Calculated properties

WC gives β-cristobalite silicon dioxide (#122) a theoretical smallest direct gap of 5.971 eV. Experimentally, SiO2 (P42/mnm) has an optical gap of 8.75 eV (single crystal, 290 K, optical absorption threshold).

GW (G0W0@PBE) predicts that LiBiS2 (R-3m) (-1.5% biaxial strain in the (0001) plane) has a theoretical smallest direct gap of 2.071 eV.